Computed values

[PBE] sederholmite (NiSe), -2% equibiaxial strain in (0001): volume per atom = 15.2 Å³ per atom; vs experiment: unstrained NiSe (P63/mmc): volume 15.51 Å³/atom (diffraction)
[PBEsol] triclinic Hg2MgZn3Se6 [P1], P1 ordered phase, 43% dissimilar pairs: energy relative to the P1 ordering with 50% unlike pairs = -1.292 meV atom⁻¹
[SevenNet-l3i5 (machine-learned potential)] rhombohedral ZnHfO3 [R3c]: minimum optical phonon frequency ω_min at the Γ point (imaginary modes negative) = 44.31 cm⁻¹
[PET-OMAD-S (machine-learned potential)] Pb6SSe3Te2 [Pm] (remark: without LO-TO splitting): highest-frequency Γ mode without LO–TO splitting = 164 cm⁻¹
[GFN1-xTB (tight binding)] B5P3As2 [R3m], -1.5% uniaxial strain along [0001]: volume per atom = 12.3 Å³ per atom
[HSE06@PBE] hexagonal ordered Al0.75In0.25N [P63mc], biaxially strained by +3% in the (0001) plane, cell otherwise fixed: computed band gap = 3.46 eV
[GLLB-SC] rhombohedral ScGa2AlO6 [R3], [0001] axis strained by +2.4%, remaining dimensions unchanged: hole effective mass (harmonic mean over directions) = 2.848 m_0
[PBE+U] rhombohedral MnNi2SeO6 [R3]: volume per atom = 10.5 Å³ per atom
[PBEsol] tetragonal Co2NiSi6 [I4/mmm], +2.4% equibiaxial strain in (001): volume per atom = 12.9 Å³ per atom
[r2SCAN] triclinic ordered Sn0.25Si0.25Ge0.5O2 [P-1], +0.5% equibiaxial strain in (001): largest Si–ligand distance in the first coordination shell = 1.844 Å, out-of-plane strain ε⊥ for the (001) orientation = -0.340 %
[SevenNet-l3i5 (machine-learned potential)] ScInAlN3 [C2/m], -2.4% biaxial strain in the (100) plane: volume per atom = 10.9 Å³ per atom
[PET-OMat-S (machine-learned potential)] Sb3Ga2PAs4 [R3m] (remark: doubtful: the cells may differ in a second way, such as a distortion that only some of them made, so their differences needn't come from the stated change): enthalpy of formation = -0.06 eV/atom